r2SCAN+D4 run on ZnMgO2 [R-3m] finished: calculated electronic band gap = 3.64 eV [experimental value: ZnMgO2 (alloy, P63mc): band gap = 4.5 eV (film)]
r2SCAN run on B1 BeTe finished: density of states within about 0.2 eV of the Fermi energy = 0.268 states/eV per atom, ⟨v_F⟩ = 6.725 10⁵ m/s, ΔE relative to the WZ phase = 584.1 meV per atom
PBEsol run on MnBaSb2 [I4/mmm] finished: cell volume per atom = 28.7 Å3/atom [experimental value: volume = 31.22 Å³/atom (diffraction)]
LDA run on TaW2Mo2C5 [P-6m2], P-6m2 order with 13% unlike pairs finished: calculated electronic band gap = 0.00 eV